Computed values

O1 S7 Ti3 Zr1 (Cm); r2SCAN (remark: doubtful: it includes the strain energy of another functional's geometry); E_form: -1.63 eV atom⁻¹
Ga2 Y1 (P6/mmm); PBE; E_form: -0.66 eV atom⁻¹ [observed: formation enthalpy = -0.706 eV per atom (give or take 0.024, by direct synthesis calorimetry)]
Zr6CO (P312); PBEsol; E_form: -0.98 eV atom⁻¹
ZrCo6Ge6 (P6/mmm); r2SCAN (remark: doubtful: it includes the strain energy of another functional's geometry); E_form: -0.19 eV atom⁻¹
Cd4MgZn3Se3Te5 (Pm); r2SCAN; E_form: -0.70 eV atom⁻¹
Sb2Se2Te (R3m); SevenNet-0+D3(BJ) (machine-learned potential); E_form: -0.27 eV atom⁻¹
Ga5P2As3 (R3m); PBE+D3 (remark: doubtful: it includes the strain energy of another functional's geometry); E_form: -0.39 eV atom⁻¹
Ga3 In1 Se4 (P2₁/m); r²SCAN+D4; E_form: -0.66 eV atom⁻¹
Fe2 Ga1 N3 (Imm2); PBE; E_form: -0.01 eV atom⁻¹
Al1 Ga1 In2 S6 (R3); r2SCAN; E_form: -0.85 eV atom⁻¹
Bi1 K1 Mg1 (P4/nmm); BLYP; E_form: -0.61 eV atom⁻¹
AlB2-type HfB2 (P6/mmm); r2SCAN; E_form: -1.08 eV atom⁻¹ [observed: formation enthalpy = -80 kcal/mol (298 K)]
M'-type yttrium orthotantalate; MACE-MPA-0 (machine-learned potential); E_form: -3.43 eV atom⁻¹ [observed: formation enthalpy = -2067 kJ/mol (M' monoclinic, powder, 298 K, oxide melt solution calorimetry with literature oxide enthalpies)]
Ga2 Nb1 Sc1 (P4/mmm); rSCAN (remark: doubtful: it includes the strain energy of another functional's geometry); E_form: -0.46 eV atom⁻¹
Ba1 Ga8 Sr1 (C2/m); r2SCAN (remark: doubtful: it includes the strain energy of another functional's geometry); E_form: -0.48 eV atom⁻¹
Hf2Pt2Se7S, sheet; PW91 (remark: doubtful: it includes the strain energy of another functional's geometry); E_form: -0.82 eV atom⁻¹